{"compound": "In15ReSe16S8", "space_group": "P1", "method": "r2SCANh", "total magnetic moment per atom [μ_B/atom]": 0.00}
{"compound": "(101) ScNiGe surface", "space_group": "Pnma", "system": "nonmagnetic calculation", "method": "r2SCAN meta-GGA", "γ_surf [J/m2]": 1.42}
{"compound": "SrCu2SiSe4", "space_group": "I222", "system": "(010) surface", "method": "r2SCAN meta-GGA", "ionization potential (IP) [eV]": 4.99}
{"compound": "DyVO3", "space_group": "Pnma", "method": "r2SCAN meta-GGA", "B_0 [GPa]": 203}
{"compound": "Cu2ZnGeTe2Se2", "space_group": "C2", "method": "r2SCAN+rVV10", "ρ [g/cm³]": 5.86, "E_hull (compound itself excluded from the hull) [meV atom⁻¹]": 37, "cohesive energy per atom [eV atom⁻¹]": 3.35}
{"compound": "B2 nickel titanium", "lab value": "formation enthalpy -62.19 kJ/mol (solution calorimetry in liquid Al)", "method": "r2SCAN meta-GGA", "enthalpy of formation [eV atom⁻¹]": -0.33}
{"compound": "Pb2SnO4", "space_group": "P42/mbc", "method": "HSE06 hybrid DFT", "total magnetic moment per atom [μ_B/atom]": 0.00}
{"compound": "(111) BaIn surface", "space_group": "Pm-3m", "method": "r2SCAN meta-GGA", "γ_surf [J/m2]": 0.56}
{"compound": "TbNi2Sb2", "space_group": "P4/nmm", "method": "r2SCAN meta-GGA", "remark": "4f moments left out", "total magnetic moment per atom [μ_B/atom]": 0.00}
{"compound": "TlY3O6", "space_group": "Ia-3", "method": "derived from a search for surface states (r2SCAN)", "surface-to-bulk band gap ratio (semilocal DFT) [%]": 91}
{"compound": "MnSn(PO4)2", "space_group": "P21/m", "method": "HSE06 hybrid DFT", "calculated lowest direct bandgap [eV]": 3.12, "ρ [g/cm³]": 3.99, "E_hull (compound itself excluded from the hull) [meV atom⁻¹]": 32}
{"compound": "NdDyTe2", "space_group": "P63mc", "method": "r2SCAN+rVV10", "ρ [g/cm³]": 7.73, "total DOS at the Fermi energy [per eV per atom]": 0.386}
{"compound": "(331) KPd2 surface", "space_group": "Fd-3m", "method": "r2SCAN meta-GGA", "workfunction [eV]": 2.96}
{"compound": "(100) AgSbSe surface", "space_group": "C2/m", "method": "r2SCAN+rVV10", "workfunction [eV]": 4.71}
{"compound": "orthorhombic BaF2", "space_group": "Pnma", "lab value": "BaF2 (Fm-3m): smallest direct gap 11.0 eV (far-UV reflectance); BaF2 (phase not stated): band gap 10.75 eV (4.2 K, direct, from n = 1, 2 exciton series extrapolation, exciton series in ε2)", "method": "HSE06 hybrid DFT", "calculated lowest direct bandgap [eV]": 9.14, "calculated E_g^SOC [eV]": 9.10}
{"compound": "ReGaGe", "space_group": "P4/nmm", "method": "r2SCAN meta-GGA", "enthalpy of formation [eV atom⁻¹]": -0.03}
{"compound": "body-centered tetragonal lithium nitridoborate", "lab value": "Li3BN2 (phase not stated): formation enthalpy -534.5 kJ/mol (298 K, oxide melt solution calorimetry)", "method": "r2SCAN meta-GGA", "enthalpy of formation [eV atom⁻¹]": -0.96}
{"compound": "CsCuPdSe5", "space_group": "P21/m", "method": "r2SCAN+rVV10", "total magnetic moment per atom [μ_B/atom]": 0.00}
{"compound": "MnPd5Sb", "space_group": "P4/mmm", "method": "r2SCAN meta-GGA", "B_0 [GPa]": 148}
{"compound": "BaMg2Sb2", "space_group": "P-3m1", "method": "HSE06 hybrid DFT", "calculated lowest direct bandgap [eV]": 2.11, "calculated E_g^SOC [eV]": 1.14}
{"compound": "CuMn2O6", "space_group": "P-31m", "system": "(10-11) surface", "method": "r2SCAN+U+rVV10", "γ_surf [J/m2]": 1.01}
{"compound": "MgAlON", "space_group": "Pca21", "method": "HSE06 hybrid DFT", "enthalpy of formation [eV atom⁻¹]": -2.08}
{"compound": "AgRhS2", "space_group": "R3m", "method": "r2SCAN with spin-orbit coupling", "spin splitting at the top of the valence band with the r2SCAN meta-GGA [meV]": 40, "r2SCAN spin splitting at the conduction band minimum [meV]": 16, "valley splitting energy at the top of the valence band with the r2SCAN meta-GGA [meV]": 40}
{"compound": "NiMnSiO4", "space_group": "Pnma", "method": "HSE06 hybrid DFT", "total magnetic moment per atom [μ_B/atom]": 0.00}
{"compound": "rubidium cadmium bromide", "space_group": "Pnma", "method": "HSE06 hybrid DFT", "calculated electronic band gap [eV]": 4.09}
{"compound": "RbCu2Se2", "space_group": "I4/mmm", "method": "r2SCAN+rVV10", "mean atomic volume [Å^3/atom]": 22.0}
{"compound": "PrZnSbO", "space_group": "P4/nmm", "method": "r2SCAN meta-GGA", "shear modulus G [GPa]": 27, "tensile modulus [GPa]": 73}
{"compound": "InTe3", "space_group": "P21/m", "method": "r2SCAN meta-GGA", "ρ [g/cm³]": 6.51, "E_hull (compound itself excluded from the hull) [meV atom⁻¹]": 111, "cohesive energy per atom [eV atom⁻¹]": 2.48, "total DOS at the Fermi energy [per eV per atom]": 0.30}
{"compound": "RhSe2Cl7", "space_group": "P21/c", "method": "r2SCAN+rVV10", "shear modulus G [GPa]": 6, "tensile modulus [GPa]": 16}
{"compound": "Sc2Pd3Sn", "space_group": "P-3m1", "method": "r2SCAN meta-GGA", "enthalpy of formation [eV atom⁻¹]": -0.89}
{"compound": "BiInS3", "space_group": "P21/m", "system": "substitutional tin impurity at the indium site (Sn_{In})", "method": "the study of a defect in HSE06 (with r2SCAN+rVV10's lattice and size correction)", "HSE06 donor charge transition level below the conduction band minimum [eV]": 0.48, "E_A − E_VBM of the defect (HSE06) [eV]": 1.52, "depth of the deepest CTL from the closest band edge (HSE06 hybrid functional) [eV]": 0.48}
{"compound": "copper chromate", "space_group": "Cmcm", "method": "HSE06 hybrid DFT", "enthalpy of formation [eV atom⁻¹]": -1.16}